Simulation summary

Formula, Symmetry, Functional, ΔH_f [eV per atom], measured
MgGaAlTe4, I-4, r2SCAN, -0.66, -
monoclinic Ga2AlAsSe3, Cm, r2SCAN, -0.71, -
rhombohedral Zr4TiN5, R-3m, r2SCAN, -1.91, -
monoclinic Mg2CrNb2O8, C2/c, r²SCANh, -2.83, -
Co2FeGa, Fm-3m, r2SCAN, -0.25, "formation enthalpy = -103.2 kJ/mol (powder, 298 K, high-temperature direct synthesis calorimetry)"
PrNi2As2, P4/nmm, r2SCAN, -0.88, -
hexagonal NiPdGe, P-62m, r2SCAN, -0.40, -
Y4Al2O, I4/mmm, r2SCAN, -1.13, -
monoclinic NaCaMgFeSi4O12, C2, r²SCAN+U, -2.97, -
cubic TiTaOs2, Fm-3m, r2SCAN, -0.57, -
orthorhombic Ba2HgS3, Pnma, r²SCAN+rVV10, -1.76, -
tetragonal NdNi2Sb2, P4/nmm, r2SCAN, -0.68, -
CsHg2Br5, P21/m, r²SCAN+rVV10, -0.95, -
Bi2FeS4, Pnma, r2SCAN, -0.40, -
TiTa6Mo5, Cmmm, r²SCAN+rVV10, -0.15, -
monoclinic RbSc5Te8, C2/m, r²SCAN+rVV10, -1.47, -
Eu2Os2B2C, C2/m, r2SCAN, -0.37, -
tetragonal CaAg2GeS4, P-42m, r2SCAN, -0.76, -
orthorhombic BaY2O4, Pnma, r2SCAN, -3.59, -
monoclinic Li4Co3Ti3Nb2O16, Cm, r²SCAN+U, -2.61, -
triclinic Cu3Zn(P2O7)2, P1, r²SCAN+U, -2.01, -
rhombohedral Cs2Re2S5, R-3c, rev-vdW-DF2, -0.86, -
monoclinic Mn3Ga2O8, C2/m, r²SCAN+U, -2.02, -
orthorhombic NbWB, Cmcm, r2SCAN, -0.56, -
trigonal Lu2Pd3Ga, P-3m1, r2SCAN, -0.85, -
hexagonal SrBe3O4, P-62c, r²SCANh, -3.00, -
hexagonal Ga2BP3O12, P63/m, r²SCANh, -2.38, -
tetragonal Al2SbP, I-42d, r2SCAN, -0.47, -
Zn2TeS, I-42d, HSE06, -0.76, -
orthorhombic ScFeB4, Pbam, r2SCAN, -0.64, -
orthorhombic TaTe3, Cmcm, r²SCAN+rVV10, -0.33, -
monoclinic In4Se3S, Cm, r²SCAN+rVV10, -0.66, -